DFT results

At the AM05 level, CsRbIrCl4Br2 (I-4m2) ((001)-plane biaxial strain: +3.6%) shows a calculated E_gap of 0.00 eV.
According to r2SCAN, Co2Ag2Ni (I4mm) (remark: doubtful: it relaxed to a cell whose proportions differ from the given one's by over 8%) has an E_form of 0.16 eV atom⁻¹.
At the rev-vdW-DF2 level, Mo3VS8 (P-6m2) (at 1.5 GPa) shows an average volume per atom of 17.1 Å³ per atom.
At the mBEEF level, TiCrSb (Pnma) (remark: doubtful) shows a density of states within about 0.4 eV of the Fermi energy of 0.637 states/eV per atom and a maximum site-projected spin moment of 3.002 μ_B.
According to PBEsol+SOC, Ru7Si2O12 (C2/c) has a calculated E_gap of 0.00 eV.
At the PBEsol level, WCr2PtC (P4/mmm) (on the lattice of WCr2PtN) shows a net magnetization of 0.00 μB/atom.
According to r2SCAN, Ni3Au (P63/mmc) (lattice fixed to that of Ni3In) has a density of states within about 0.2 eV of the Fermi energy of 1.164 states/eV per atom, a spin polarisation near the Fermi level of -73.02 %, a G_VRH of 45.40 GPa, a Young's modulus (Voigt–Reuss–Hill average) of 124.5 GPa, a C11 of 202.0 GPa and a C12 of 142.8 GPa.
According to PBEsol, Mn3CdGe2 (P6/mmm) has a ρ_calc of 7.406 g/cm^3, a ⟨dNN⟩ of 2.489 angstrom, a unit cell dimension a of 5.368 angstrom, a c lattice constant of 3.796 angstrom and an average of the 6 shortest interatomic distances from the Cd site of 2.684 angstrom.
At the HSE06 level, ScCu2Zn (P4/mmm) shows a density of states within about 0.2 eV of the Fermi energy of 0.413 states/eV per atom, a Fermi velocity averaged over the Fermi surface of 6.267 10⁵ m/s, a G_VRH of 44.27 GPa, a Young's modulus (Voigt–Reuss–Hill average) of 115.0 GPa, a C11 of 127.2 GPa and a C12 of 74.43 GPa.
According to HSE06, MgZrF6 (P4/mmm) (+2.4% biaxial strain in the (001) plane, other dimensions held) has a calculated direct band gap of 2.267 eV.
At the r2SCAN level, CrN (I4/mmm) (-2% uniaxial strain along [100]) shows an average volume per atom of 8.9 Å³ per atom. Measurements on unstrained CrN (Fm-3m) find a volume of 8.92 Å³/atom (diffraction).
According to HSE12s+SOC, Zn2GaMg (Pmma) ([001] axis strained uniaxially by +2%) has a density of states within about 0.2 eV of the Fermi energy of 0.276 states/eV per atom.
At the PET-OMAD-S (machine-learned potential) level, Sc4ZrCd5 (P4/mmm) shows an E_form of -0.29 eV atom⁻¹.
At the r2SCAN level, MnCo2Al3 (I4/mmm) (remark: doubtful) shows a ρ_calc of 5.798 g/cm^3, a ⟨dNN⟩ of 2.471 angstrom, a unit cell dimension a of 4.087 angstrom, a c lattice constant of 17.40 angstrom and an average of the 8 shortest interatomic distances from the Mn site of 2.529 angstrom.
According to AM05, Sc3Pd2In4 (P-6) has an average volume per atom of 19.9 Å³ per atom.
According to HSE06, CdSnS (P3m1) ((0001)-plane biaxial strain: -1.2%) has a density of states within about 0.2 eV of the Fermi energy of 0.270 states/eV per atom and a Fermi velocity averaged over the Fermi surface of 8.602 10⁵ m/s.